First-principles data

1. MgZnGeSe₄ [#82]: LDA volume 24 Å³ per atom
2. Zr₂InAl [#123]: HSE volume 21 Å³ per atom
3. zinc sulfide (ZnS) [#156], +2.4% biaxial strain in the (0001) plane: Stillinger-Weber (force field) volume 20 Å³ per atom; vs measured: unstrained ZnS (10-layer polytype, P63mc): volume 19.76 Å³/atom (diffraction)
4. CdZn₅S₄Te₂ [#8]: GGA-PBEsol volume 23 Å³ per atom
5. YAlF₆ [#225]: HSE volume 16 Å³ per atom
6. Si₅GeSn₄ [#160], at 4 GPa: HSE volume 25 Å³ per atom
7. scheelite-type calcium molybdate [#88], +0.5% biaxial strain in the (110) plane: r²SCAN volume 13 Å³ per atom; vs measured: unstrained CaMoO4 (I41/a): volume 12.98 Å³/atom (diffraction)
8. sodium hexafluoroantimonate (NaSbF₆) [#148]: r²SCAN (remark: doubtful) volume 15 Å³ per atom; vs measured: NaSbF6 (Fm-3m): volume 17.13 Å³/atom (diffraction)
9. NiCuAl [Imm2]: PET-OMat-S (machine-learned potential) volume 12 Å³ per atom
10. Ti₃Ag [#223], -2% biaxial strain in the (001) plane: EAM (force field) volume 18 Å³ per atom; vs measured: unstrained Ti3Ag (P4/mmm): volume 17.31 Å³/atom (diffraction)
11. Pb₅STe₄ [#160]: MACE-MPA-0 (machine-learned potential) (remark: doubtful: it relaxed to a cell whose proportions differ from the given one's by over 8%) volume 44 Å³ per atom
12. Zr3Se4Te2 [P3m1]: HSE06+D3(BJ) volume 25 Å³ per atom